Computed values

Ag2Cu2O3 in I41/amd, #141 | r2SCAN | lattice constant a 5.885 Å | lattice constant c 10.72 Å | density 6.994 g/cm³ | mean distance to the nearest neighbour 1.969 Å | shortest distance from O to its first shell of neighbours 1.912 Å | longest distance from O to its first shell of neighbours 2.072 Å; vs experiment: a = 5.898, c = 10.714 Å (single crystal, single-crystal X-ray diffraction)
HgMoF6 in P63/mmc | r2SCAN | lattice constant a 5.607 Å | lattice constant c 10.66 Å | density 4.697 g/cm³ | mean distance to the nearest neighbour 2.020 Å
NiAs-type AlAs | r2SCAN | lattice constant a 3.761 Å | lattice constant c 5.901 Å | density 4.681 g/cm³ | mean distance to the nearest neighbour 2.625 Å | shortest distance from Al to its first shell of neighbours 2.625 Å | longest distance from Al to its first shell of neighbours 2.625 Å; vs experiment: AlAs (zincblende, F-43m): density = 3.717 g/cm³ (300 K)
MoAlO2 in R-3m, #166, under an applied pressure of 16 GPa | r2SCAN | lattice constant a 2.716 Å | lattice constant c 19.34 Å | density 6.245 g/cm³ | mean distance to the nearest neighbour 1.907 Å | shortest distance from Al to its first shell of neighbours 1.847 Å | longest distance from Al to its first shell of neighbours 1.847 Å